{"compound": "Ti2N2O", "space_group": "Cc", "method": "MACE-MPA-0 (machine-learned potential)", "GH [GPa]": 90.81, "modulus of elasticity (Hill average) [GPa]": 236.7, "ν (Hill average)": 0.303, "longitudinal sound speed in the polycrystalline material [km/s]": 8.595, "transverse sound velocity vt of the polycrystalline aggregate [km/s]": 4.566, "Debye temperature from elastic constants [K]": 690.3}
{"compound": "Ni3In2Bi2", "space_group": "C2/m", "system": "(001) surface, 10.2 Å film", "method": "DFT (r2SCAN)", "DOS near EF (about ±0.2 eV) [states/eV per atom]": 0.588}
{"compound": "1T-TiS2", "space_group": "P-3m1", "system": "Ta substituting for Ti, 1 in 9", "method": "GFN1-xTB (tight binding)", "remark": "doubtful: it relaxed to a cell whose proportions differ from the given one's by over 8%", "DOS near EF (about ±0.4 eV) [states/eV per atom]": 0.607}
{"compound": "anatase-type IrO2", "system": "neutral Ir_i, 30-atom supercell, O-rich conditions", "method": "DFT (PBEsol)", "defect formation energy [eV]": 5.74}
{"compound": "L10 CoPt", "space_group": "P4/mmm", "measured": "volume = 13.34 Å³/atom (diffraction)", "method": "DFT (PBE)", "volume per atom [Å^3/atom]": 13.5}
{"compound": "ordered LiTa0.5Nb0.5O3(11-20) surface", "space_group": "#148", "system": "7.7 Å slab", "method": "HSE06@PBE", "valence band maximum below the vacuum level [eV]": 8.10}
{"compound": "ordered PbS0.2Se0.4Te0.4(11-20) surface", "space_group": "#160", "system": "4.4 Å slab", "method": "PW91", "calculated minimum direct band gap [eV]": 1.519}
{"compound": "ordered Hf0.25Zr0.5Ti0.25Si", "space_group": "#6", "system": "Sc_Zr (site 1 of 2), 1 in every 8 substituted", "method": "DFT (r2SCAN)", "energy of substitution [eV]": 0.28}
{"compound": "Al2TeSe", "space_group": "R3m", "system": "sheet, 3 layers", "method": "HSE06@PBE", "remark": "doubtful", "valence band maximum below the vacuum level [eV]": 5.25}
{"compound": "ordered Ga1.5Al0.5O3", "space_group": "#146", "measured": "Ga1.5Al0.5O3 (alloy, monoclinic beta, C2/m): band gap = 5.15 eV (film, XPS energy loss onset)", "method": "PBE0@PBE", "calculated maximum gap around the Fermi energy [eV]": 5.405, "calculated HOMO-LUMO gap [eV]": 5.405}
{"compound": "GaBAl2N2P2", "space_group": "#6", "method": "DFT (PBEsol)", "Ga–neighbour distance averaged over the 2 closest atoms [Å]": 1.985, "B–neighbour distance averaged over the 2 closest atoms [Å]": 1.581}
{"compound": "HfZrCN", "space_group": "#160", "system": "S_C, 1 in every 7 substituted", "method": "DFT (r2SCAN)", "length of lattice vector a [Å]": 3.293, "cell length c [Å]": 16.11, "⟨d⟩ from the doped site to its 6 NNs [Å]": 2.492, "relative change in mean atomic volume [%]": 2.710}
{"compound": "C15 ZrV2", "space_group": "#227", "measured": "a = 7.439 Å (C15)", "method": "DFT (PBE)", "length of lattice vector a [Å]": 7.357}
{"compound": "ordered Zr0.2Ti0.8N(001) surface", "space_group": "#87", "system": "4.3 Å slab", "method": "DFT (r2SCAN)", "remark": "doubtful: it includes the strain energy of another functional's geometry", "surface energy σ [J/m^2]": 1.44}
{"compound": "Bi2Te3", "space_group": "#166", "system": "2D sheet, 2 monolayers", "measured": "Bi2Te3 (R-3m): electron affinity = 5.2 eV", "method": "DFT (LDA)", "conduction band minimum below the vacuum level [eV]": 4.68}
{"compound": "ordered MoS1.5Se0.5", "space_group": "#10", "system": "2D sheet, 2 monolayers", "method": "DFT (LDA)", "remark": "doubtful", "electron effective mass [m_e]": 0.76}
{"compound": "GaAs(110) surface", "system": "4.0 Å slab", "measured": "ionisation energy = 5.56 eV ((110) face)", "method": "DFT (PBEsol)", "valence band maximum below the vacuum level [eV]": 5.26}
{"compound": "KPb2", "space_group": "Fd-3m", "system": "neutral K vacancy, 24-atom cell, K-rich", "method": "PET-OMat-S (machine-learned potential)", "defect formation energy [eV]": 0.99}
{"compound": "1T-SnSe2", "space_group": "#164", "system": "2D sheet, 2 monolayers", "method": "DFT (LDA)", "cleaving energy [J/m^2]": 0.21}
{"compound": "ordered Si0.5Sn0.5(0001) surface", "space_group": "#166", "system": "20.6 Å film with H-terminated surfaces", "method": "revTPSS", "valence band maximum below the vacuum level [eV]": 4.63}
{"compound": "WAl5", "space_group": "#182", "method": "PET-OMat-S (machine-learned potential)", "enthalpy of formation [eV/atom]": -0.15}
{"compound": "CsCl-type IrAl(110) surface", "system": "16.9 Å slab", "method": "DFT (PBE)", "E_vac − EF [eV]": 5.00}
{"compound": "In2Ga4Se3S3", "space_group": "#8", "method": "HSE06@PBE", "calculated band gap Eg [eV]": 1.73}
{"compound": "GeSb2Te4", "space_group": "R3m", "system": "sheet, 2 layers", "method": "DFT (r2SCAN)", "remark": "doubtful: the gap is so narrow that the bands may be crossed or inverted", "calculated band gap Eg [eV]": 0.07}
{"compound": "wurtzite CdTe", "space_group": "P63mc", "system": "(10-10) surface, 4.0 Å film", "measured": "CdTe (F-43m): ionisation energy = 5.72 eV", "method": "HSE06@PBE", "valence band maximum below the vacuum level [eV]": 5.82}
{"compound": "LiMgN(001) surface", "space_group": "#62", "system": "10.0 Å slab", "method": "DFT (PBE)", "valence band maximum below the vacuum level [eV]": 2.84}
{"compound": "ZrN(10-10) surface", "space_group": "#194", "system": "8.2 Å slab", "method": "DFT (PBE)", "surface energy σ [J/m^2]": 2.07}
{"compound": "PbSiGe2", "space_group": "#115", "system": "Sb_Si, 1 in every 8 substituted", "method": "DFT (PBE)", "remark": "doubtful: it includes the strain energy of another functional's geometry", "energy of substitution [eV]": 0.18}
{"compound": "ScInSb4Se8Br2", "system": "sheet", "method": "DFT (PBEsol)", "mixing energy relative to isostructural InSb2Se4Br and ScSb2Se4Br sheets [meV per atom]": 8.080}
{"compound": "CdO", "space_group": "#136", "system": "neutral v_O, 32-atom supercell, O-rich conditions", "method": "r2SCAN+D3(BJ)-ATM", "defect formation energy [eV]": 2.67}
{"compound": "SnGeSi4", "space_group": "Imm2", "system": "(010) surface, 6.0 Å film, hydrogen-capped", "method": "DFT (PBEsol)", "valence band maximum below the vacuum level [eV]": 4.54}
{"compound": "HfZrS4", "space_group": "P2/m", "system": "sheet, 1 layer", "method": "DFT (r2SCAN)", "calculated minimum direct band gap [eV]": 1.456}